Calculated properties

- ordered Ga0.5Al0.5As (space group P3m1), lattice parameters set to GaAlP2 values: TM m_h* (harmonic average over directions) 0.271 m_0
- As2BaMgOSr2 (space group I4mm): GGA-PBEsol (remark: doubtful) m_h* (harmonic average over directions) 0.355 m_0
- C6N6Na2Pt (space group P-31m), +1.5% (0001) biaxial strain: HSE (remark: doubtful) m_h* (harmonic average over directions) 3.911 m_0
- HgIInTe (space group P3m1), -0.8% (0001) biaxial strain: DFT-LDA m_h* (harmonic average over directions) 0.252 m_0, strain-induced change in total energy 0.649 meV/atom, average of the two in-plane principal stresses (tension taken as positive) -0.363 GPa
- ordered Ga0.2Al0.8As0.8Sb0.2 (space group Imm2), (001) biaxial strain, ε_∥ = +1.5%, ε_⊥ = 0: r²SCAN m_h* (harmonic average over directions) 0.234 m_0, strain-induced change in total energy 5.204 meV/atom, average of the two in-plane principal stresses (tension taken as positive) 2.276 GPa
- Na2CdPbO4 (space group P2/m): GGA-PBEsol (remark: doubtful) m_h* (harmonic average over directions) 1.660 m_0
- Cl6LuNa3 (space group R-3): DFT-LDA m_h* (harmonic average over directions) 1.001 m_0
- layered LiCrO2 (space group R-3m): PBEsol+U (remark: not the ground state) m_h* (harmonic average over directions) 2.855 m_0, maximum atom-resolved spin moment 2.516 Bohr magnetons; vs experiment: ordered moment = 2.68 μB (for Cr, give or take 0.13)
- B5AlN4P2 (space group R3), +1% biaxial strain in the (0001) plane, other dimensions held: AM05 m_h* (harmonic average over directions) 0.869 m_0
- Na2LiWO3F3 (space group R3): GGA-PBEsol (remark: doubtful) m_h* (harmonic average over directions) 5.871 m_0
- BaIn2O4 (space group R-3m): r²SCAN+D3(BJ) (remark: doubtful) m_h* (harmonic average over directions) 2.686 m_0
- Ga3Ge2O14Sr3Ta (space group P321): HSE (remark: doubtful) m_h* (harmonic average over directions) 3.106 m_0
- AlBiLa2O6 (space group I4/m): GGA-PBEsol m_h* (harmonic average over directions) 2.785 m_0, optical transition energy (median) 6.737 eV
- potassium pentaselenide (K2Se5) (space group C2/m): GGA-PBEsol m_h* (harmonic average over directions) 0.409 m_0
- strontium metatantalate (SrTa2O6) (space group P4/mmm): r²SCAN (remark: doubtful) m_h* (harmonic average over directions) 1.441 m_0
- davemaoite (calcium metasilicate) (space group Pm-3m), -1.5% (001) biaxial strain: WC m_h* (harmonic average over directions) 0.866 m_0, strain-induced change in total energy 5.494 meV/atom, average of the two in-plane principal stresses (tension taken as positive) -6.525 GPa